In experiments on unstrained PbFCl (P4/nmm), the optical gap is 4.59 eV (single crystal, transmission edge). According to HSE06@PBE, matlockite PbFCl (-3% [001] uniaxial strain) has a calculated Eg (direct) of 4.534 eV.

At the HSE06@PBE level, AgSe (No. 62) (in the unit cell of AgTe) shows a calculated Eg (direct) of 1.266 eV.

According to DFT (PBE), a sheet of GeSe has a calculated Eg (direct) of 1.144 eV.

At the DFT (r2SCAN) level, Mg₇S₆Se (No. 44) shows a calculated Eg (direct) of 3.621 eV.

At the rSCAN level, MgSnO2 (P4mm) (at 1 GPa) shows a calculated Eg (direct) of 2.239 eV.

According to HSE06@PBE, AlAsO4 (I-4) has a calculated Eg (direct) of 6.200 eV.

At the HSE06@PBE level, AlBP₂ (No. 156) shows a calculated Eg (direct) of 2.092 eV.

At the HSE06@PBE level, Y₃TaO₇ (No. 20) (+1% [010] uniaxial strain) shows a calculated Eg (direct) of 5.692 eV.

At the DFT (r2SCAN) level, GeSi₅ (No. 157) shows a calculated Eg (direct) of 1.056 eV.

When unstrained SiC (cubic, F-43m) is measured, the smallest direct gap is 6.0 eV (300 K). At the HSE06@PBE level, 4H-carborundum (biaxially strained by +2.25% in the (0001) plane) shows a calculated Eg (direct) of 4.357 eV.

Experiment gives Ba2BiTaO6 (R-3) a band gap of 3.2 eV (film, 40 nm, optical absorption). At the hybrid DFT (HSE06) level, Ba2BiTaO6 (R-3) (+2% biaxial strain in the (0001) plane) shows a calculated Eg (direct) of 3.573 eV.

According to LAK, BaAl₂ZrSe₆ (No. 121) has a calculated Eg (direct) of 0.147 eV.

At the DFT (r2SCAN) level, Mg₂SnSiN₄ (No. 5) (external pressure of 4 GPa) shows a calculated Eg (direct) of 2.948 eV.

Measurements on unstrained BaZr0.5Sn0.5O3 (alloy, Pm-3m) find a band gap of 4.2 eV (UV-vis diffuse reflectance at room temperature). According to HSE06@PBE, Ba₂ZrSnO₆ (No. 123) (biaxially strained by +2.4% in the (110) plane) has a calculated Eg (direct) of 5.042 eV.

At the DFT (PBEsol) level, cubic SrZrO3 (Pm-3m) (at 7.5 GPa) shows a calculated Eg (direct) of 3.536 eV.

According to B3LYP, SnSiO₄ (No. 65) has a calculated Eg (direct) of 4.306 eV.

When In2O3 (bixbyite, Ia-3) is measured, the band gap is 2.9 eV. At the DFT (PBEsol) level, In₂O₃ (diindium trioxide) (No. 148) shows a calculated Eg (direct) of 1.187 eV.

According to HSE06@PBE, a sheet of SnGeSb₄Te₈ has a calculated Eg (direct) of 0.631 eV.

According to rSCAN, Sn₂GeSeTe₂ (No. 156) has a calculated Eg (direct) of 0.487 eV.

According to r2SCAN0, Al₂GaNP₂ (No. 156) (external pressure of 3 GPa) has a calculated Eg (direct) of 1.173 eV.

According to revPBE+D3(BJ), Mg₂GeSiN₄ (No. 7) (+1.5% [100] uniaxial strain) has a calculated Eg (direct) of 3.962 eV.

At the PBE+D4 level, Al₂SeS (No. 160) (biaxially strained by -1.2% in the (0001) plane) shows a calculated Eg (direct) of 2.389 eV.

At the B3LYP level, BiSbSTe₂ (No. 6) ((001) biaxial strain, ε∥ = +2.25%, ε⊥ = 0) shows a calculated Eg (direct) of 1.202 eV.

According to PBE0@PBE, Li2NbBiO6 (R-3) (+1.5% uniaxial strain along [0001], other dimensions held) has a calculated Eg (direct) of 3.869 eV.